α-AgSbS2 [C2/c] / r2SCAN meta-GGA / bulk modulus 26 GPa
FePt [R3̄m] / r2SCAN meta-GGA / bulk modulus 217 GPa [lab value: FePt (P4/mmm): bulk modulus 208.1 GPa (293 K, electromagnetic acoustic resonance)]
Ag₅Mg₂Zn₅ [C2/m] / r2SCAN+rVV10 / bulk modulus 95 GPa
As₁₆Ba₁₂Na₁₅Rh [P1] / r2SCAN+rVV10 / bulk modulus 36 GPa